At the r²SCAN+D3(BJ) level, monoclinic InSbS (C2/m, #12) shows a calculated band gap of 1.16 eV.
At the DD-RSH-CAM level, tetragonal PoGa$_2$Se$_4$ (I4/m, #87) shows a calculated band gap of 2.24 eV.
At the HSE level, tetragonal CdZn$_3$Te$_4$ (P$\bar{4}$m2, #115) (-0.8% biaxial strain in the (001) plane) shows a calculated band gap of 2.00 eV.
According to optB88-vdW, TaAsO5 (P4/nmm) (-3.6% uniaxial strain along [110]) has a calculated band gap of 3.54 eV.
At the TM level, cubic PtGe$_2$ (platinum digermanide) (Fm$\bar{3}$m, #225) shows a calculated band gap of 0.00 eV. As measured, PtGe2 (Pnnm) has a band gap of 0 eV (metallic, no gap).
According to HSE, trigonal Sr$_2$CaS$_3$ (P$\bar{3}$m1, #164) has a calculated band gap of 3.42 eV.
At the GGA-PBEsol level, TiOs2Sn (Fm-3m) shows a calculated band gap of 0.00 eV.
At the r²SCAN level, orthorhombic ScV$_2$N$_3$ (Immm, #71) shows a calculated band gap of 0.00 eV.
According to LDA, orthorhombic SrLuAuS$_3$ (Cmcm, #63) has a calculated band gap of 1.47 eV.
According to HSE12s, tetragonal MoTi$_4$C$_5$ (I4/m, #87) has a calculated band gap of 0.00 eV.
According to LDA (VWN), B20 nickel monosilicide (P2$_1$3, #198) (-1% biaxial strain in the (001) plane) has a calculated band gap of 0.00 eV. Experimentally, unstrained NiSi (Pnma) has a band gap of 0 eV (a metal, no gap).
According to PBEsol+SOC, monoclinic RuCo$_2$Ni$_2$ (C2/m, #12) has a calculated band gap of 0.00 eV.